tetragonal FePt3 (space group P4/mmm, no. 123), +2.25% equibiaxial strain in (001) | CHGNet 0.3.0 (machine-learned potential) | average volume per atom: 14.9 Å3/atom; vs experimental value: unstrained FePt3 (Pm-3m): volume 14.42 Å³/atom (diffraction)
tetragonal CoRuSi2 (space group P4mm, no. 99), pressure: 6 GPa | PBEsol | average volume per atom: 11.7 Å3/atom
monoclinic ordered Sn0.25Si0.75O2 (space group C2, no. 5) | LDA | average volume per atom: 12.7 Å3/atom
orthorhombic ordered Ti0.5Hf0.5 (space group Pmm2, no. 25) | PET-OMat-S (machine-learned potential) | average volume per atom: 19.8 Å3/atom
monoclinic CdMg3O6Zn2 (space group Cm, no. 8), -3% strain applied along the [010] axis | MACE-MPA-0 (machine-learned potential) | average volume per atom: 12.8 Å3/atom
rhombohedral C2N3Nb3Zr2 (space group R3m, no. 160) | r2SCAN | average volume per atom: 11.5 Å3/atom
Na2PtH4 (space group I4/mmm), +1.5% biaxial strain in the (100) plane | PET-OMAD-S (machine-learned potential) | average volume per atom: 13.1 Å3/atom; vs experimental value: unstrained Na2PtH4 (I4/mmm): volume 13.49 Å³/atom (diffraction)
CuZn4 (space group C2/m) | PBE | average volume per atom: 14.0 Å3/atom